Neutral Va_La in trigonal In2LaN3 (space group P-3m1) (24-atom cell) was studied in DFT-PBEsol (remark: doubtful: the moment doesn't fit the electron count, so bands are partly filled on this k-mesh), where its calculated largest Eg near the Fermi energy equals 0.373 eV and its calculated energy gap between occupied and unoccupied states equals 0.000 eV.
A neutral C-on-Ti antisite in TiSiC2 (space group R3m) (64-atom cell) was studied in DFT-PBEsol, where its calculated largest Eg near the Fermi energy equals 0.842 eV and its calculated energy gap between occupied and unoccupied states equals 0.842 eV.
Neutral Ca_i in fluorite CaF2 (24-atom cell) was studied in DFT-PBEsol, where its calculated largest Eg near the Fermi energy equals 6.245 eV and its calculated energy gap between occupied and unoccupied states equals 0.766 eV. Experimentally, undoped CaF2 (Fm-3m) has a band gap of 11.8 eV.
Within DFT-HSE06, trigonal ordered W0.5Mo0.5SSe (space group P3m1) is found to have a calculated largest Eg near the Fermi energy of 1.071 eV and a calculated energy gap between occupied and unoccupied states of 1.071 eV. Measurements on W0.5Mo0.5SSe (alloy, P63/mmc) find an optical gap of 1.74 eV (nanostructure, UV-Vis absorbance).
Within HSEsol, orthorhombic ordered Ge0.5Si0.5O2 (space group Pmmm) is found to have a calculated largest Eg near the Fermi energy of 4.947 eV and a calculated energy gap between occupied and unoccupied states of 4.947 eV.
wurtzite BN was studied in optB86b-vdW, where its calculated largest Eg near the Fermi energy equals 5.209 eV and its calculated energy gap between occupied and unoccupied states equals 5.209 eV. As measured, BN (hexagonal, P63/mmc) has a band gap of 6.4 eV (approximate).
Within vdW-DF-cx, a neutral O vacancy (next to 1 Si) in Hf2GeSiO8 (space group I-4) (24-atom cell) is found to have a calculated largest Eg near the Fermi energy of 2.246 eV and a calculated energy gap between occupied and unoccupied states of 2.246 eV.
Within HSE06@PBE, neutral Va_Se (site 2 of 3) in trigonal ordered InSe0.75S0.25 (space group P3m1) (32-atom cell) is found to have a calculated largest Eg near the Fermi energy of 0.863 eV and a calculated energy gap between occupied and unoccupied states of 0.863 eV.